DFT results

Q: What does PBEsol give for Cd4PbS4Se [R3m]?
A: The mean atomic volume is 27 Å³ per atom.

Task: estimate the r2SCAN result for Nowotny–Juza LiPZn (-3% isotropic strain within the (111) plane).
Answer: mean atomic volume 15 Å³ per atom
Measurements on unstrained LiPZn (F-43m) find a volume of 16.08 Å³/atom (diffraction).